How well do first-principles methods describe Nd2(C2O4)(HPO3)2·4H2O (P-1)?

Volume
- lab: 11.29 Å³/atom (296 K, diffraction)
- calculated, r2SCAN meta-GGA: 11.14 Å³/atom